Calculated properties

PBEsol predicts that B4 MgS (-0.8% biaxial strain in the (0001) plane) has a volume of 22.4 Å³/atom. Experimentally, unstrained MgS (Fm-3m) has a volume of 17.61 Å³/atom (diffraction).
PBEsol predicts that cubic LiI (-1% biaxial strain in the (001) plane) (remark: without LO-TO splitting) has a maximum zone-center phonon frequency (no LO-TO splitting) of 181 cm⁻¹. Experiment gives LiI (Fm-3m) a highest zone-centre phonon of 144 cm⁻¹ (film, far-infrared transmission).
PET-OMat-S (machine-learned potential) gives NiCr2O4 (Imma) (remark: doubtful) a min. optical phonon freq. at Γ (imag. as negative) of 182.9 cm⁻¹.
RPBE gives orthorhombic ordered Sn<sub>0.5</sub>Si<sub>0.5</sub>O<sub>2</sub> (C222<sub>1</sub>) an effective mass of electrons of 0.62 m_0.
HSE06 gives GaBNP (Pmm2) a computed energy band gap of 0.76 eV.
PBEsol gives 4H-SiC (-0.8% uniaxial strain along [0001]) a mean strain normal to the load axis of 0.078 %.
rVV10 gives orthorhombic ordered W<sub>0.25</sub>Mo<sub>0.75</sub>Te<sub>2</sub> (Imm2) a bulk modulus of 40 GPa.
PBEsol gives Ba2SnGeF12 (C2/m) a ⟨d⟩ from the Sn site to its 6 NNs of 1.976 Å.
PBE predicts that orthorhombic Ru<sub>3</sub>Ag (Cmmm) has a min. optical phonon freq. at Γ (imag. as negative) of -83.75 cm⁻¹.
PBEsol gives Sr2Cl2BrI (R3m) (+1.2% biaxial strain in the (0001) plane) a volume of 33.6 Å³/atom.
MACE-MPA-0 (machine-learned potential) gives WAlN2 (P3m1) a VRH shear modulus G of 73.50 GPa, a polycrystalline Young's modulus (Hill) of 199.2 GPa, an elastic tensor component C<sub>11</sub> of 345.8 GPa, an elastic tensor component C<sub>12</sub> of 194.9 GPa, an elastic tensor component C<sub>13</sub> of 169.6 GPa and an elastic tensor component C<sub>33</sub> of 310.3 GPa.
PBEsol predicts that polar orthorhombic HfO<sub>2</sub> (Pca2<sub>1</sub>) (-1% uniaxial strain along [100]) has a static relative permittivity of 21.1. Experimentally, HfO2 (orthorhombic ferroelectric, Pca21) has a static permittivity of 30 (approximate value, polycrystalline film).